Computed values

1. alpha-GeTe in R3m, at 2 GPa: r²SCAN V/N 26.2 Å3/atom [expt.: GeTe (Fm-3m) at ambient pressure: volume = 26.81 Å³/atom (diffraction)]
2. trigonal WMoS3Se in P3m1, trigonal, -2.4% uniaxial strain along [0001]: PBE+D3(BJ) V/N 17.5 Å3/atom
3. rhombohedral Mg2SnSiO6 in R3, rhombohedral, +2.25% biaxial strain in the (10-10) plane: rigid-ion Morse (force field) V/N 10.6 Å3/atom
4. NaNiGe2O6 in C2/c: PBE+U V/N 12.0 Å3/atom
5. Ga4N3Bi in P-4m2: GGA-PBE V/N 16.1 Å3/atom
6. V2OTeI2 in P4mm, at 2 GPa: rev-vdW-DF2 V/N 21.5 Å3/atom
7. InGaP2 in P3m1, +1% uniaxial strain along [0001]: GFN1-xTB (tight binding) V/N 24.2 Å3/atom
8. Li2ThN2 in P-3, at 9 GPa: r²SCAN V/N 12.2 Å3/atom [expt.: Li2ThN2 (P-3) at ambient pressure: volume = 13.11 Å³/atom (diffraction)]